Calculated properties

cubic perovskite calcium hafnate (Pm$\bar{3}$m) was studied in PBE, where its m$_e$* equals 0.52 m_e.
TiWNi2 (P4/mmm) (on the lattice of TiWRu2) was studied in revPBE, where its density of states N(E) averaged over approximately E$_F$ ± 0.2 eV equals 1.549 states/eV per atom and its mean carrier speed at the Fermi energy equals 2.296 10⁵ m/s.
rhombohedral ordered Ga$_{0.6}$Al$_{0.4}$Sb (R3m) was studied in PBE+D4, where its harmonic mean of the directional hole effective masses equals 0.076 m_e.
Experimentally, RhIn (Pm-3m) has a volume of 16.32 Å³/atom (diffraction). Within r²SCAN, B2 RhIn is found to have an average volume per atom of 16.5 Å³/atom.
orthorhombic TaMoB$_4$ (Pmmm) was studied in LDA (VWN), where its density of states N(E) averaged over approximately E$_F$ ± 0.2 eV equals 0.388 states/eV per atom.
In experiments on BaPbO3 (Imma), the volume is 15.44 Å³/atom (diffraction). orthorhombic perovskite barium plumbate was studied in PET-OMat-S (machine-learned potential), where its average volume per atom equals 16.5 Å³/atom.
tetragonal Mn$_2$FeNi (P4/mmm) ((100) plane strained biaxially by +1.5%) was studied in PBEsol (remark: doubtful), where its average volume per atom equals 10.4 Å³/atom.
Measurements on KTa0.5Nb0.5O3 (alloy) find a band gap of 3.6 eV. Within HSE06@PBE, tetragonal ordered KTa$_{0.5}$Nb$_{0.5}$O$_3$ (P4/mmm) is found to have a calculated VBM–CBM gap of 3.42 eV.
Within PET-MAD-S 1.6 (machine-learned potential), trigonal BiSbTe$_2$ (P3m1) (remark: doubtful: it includes the strain energy of another functional's geometry) is found to have a formation energy of -0.15 eV atom⁻¹.
Within PBE, tetragonal YNi$_2$Ge$_2$ (I4/mmm) is found to have a formation energy of -0.70 eV atom⁻¹.
InB5P2Sb4 (P3m1) was studied in WC (remark: doubtful: it includes the strain energy of another functional's geometry), where its formation energy equals 0.25 eV atom⁻¹.
Within PBEsol, hexagonal LiGaGe (P6$_3$mc) ((0001) plane strained biaxially by +2%) (remark: doubtful) is found to have a density of states N(E) averaged over approximately E$_F$ ± 0.2 eV of 0.110 states/eV per atom.
Within rev-vdW-DF2, orthorhombic germanium difluoride (P2$_1$2$_1$2$_1$) is found to have a harmonic mean of the directional hole effective masses of 2.438 m_e.
Within r²SCAN+D3(BJ), monoclinic ordered Sb$_2$S$_{1.5}$Se$_{1.5}$ (P2/m) is found to have an average volume per atom of 26.1 Å³/atom.
Within r²SCAN, hexagonal Mn$_6$GaSn (P$\bar{6}$m2) is found to have a total magnetic moment per atom of 1.56 μB per atom.
Within PBEsol, tetragonal HfNbN$_2$ (P4/mmm) is found to have a formation energy of -1.58 eV atom⁻¹.
Within PBEsol+U, trigonal ordered CuIn$_{0.5}$Al$_{0.5}$O$_2$ (P$\bar{3}$m1) is found to have an average volume per atom of 12.0 Å³/atom.
cubic Au$_2$Pb (Fd$\bar{3}$m) ((001) plane strained biaxially by +0.8%) was studied in PBEsol (remark: doubtful: the k-mesh, or the interpolation on it, may be too coarse), where its total energy per atom referenced to zero strain equals 1.003 meV/atom and its mean in-plane stress σ$_∥$ (positive = tensile) equals 0.969 GPa.
Experiment gives AlN (P63mc) a formation enthalpy of -76.5 kcal/mol (298 K). rock-salt aluminum nitride was studied in PBE, where its formation energy equals -1.25 eV atom⁻¹.
Within SevenNet-0 (machine-learned potential), cubic perovskite lead zirconium oxide (Pmmm initial structure) is found to have a formation energy of -2.41 eV atom⁻¹.
orthorhombic Ga$_6$P$_5$As (C222) was studied in PBEsol (remark: doubtful), where its m$_e$* equals 0.39 m_e.
Within r²SCAN, monoclinic ordered Ge$_{0.4}$Si$_{0.6}$ (C2/m) is found to have a formation energy of 0.01 eV atom⁻¹.
trigonal Cd$_2$HgS$_2$Se (P3m1) was studied in PBEsol, where its lattice parameter a equals 4.196 angstrom, its length of lattice vector c equals 10.29 angstrom, its ρ equals 6.014 g/cm3 and its average nearest-neighbor distance equals 2.553 angstrom.
Experimentally, unstrained Fe0.25Co0.25Ni0.25Pt0.25 (alloy, Fm-3m) has a saturation moment per atom of 1.456 μB (50 K, isothermal magnetization curve). Within PBEsol, orthorhombic FeCoPtNi (Pmmm) (+5.4% shear deformation between [001] and [010]) is found to have a total magnetic moment per atom of 1.38 μB per atom.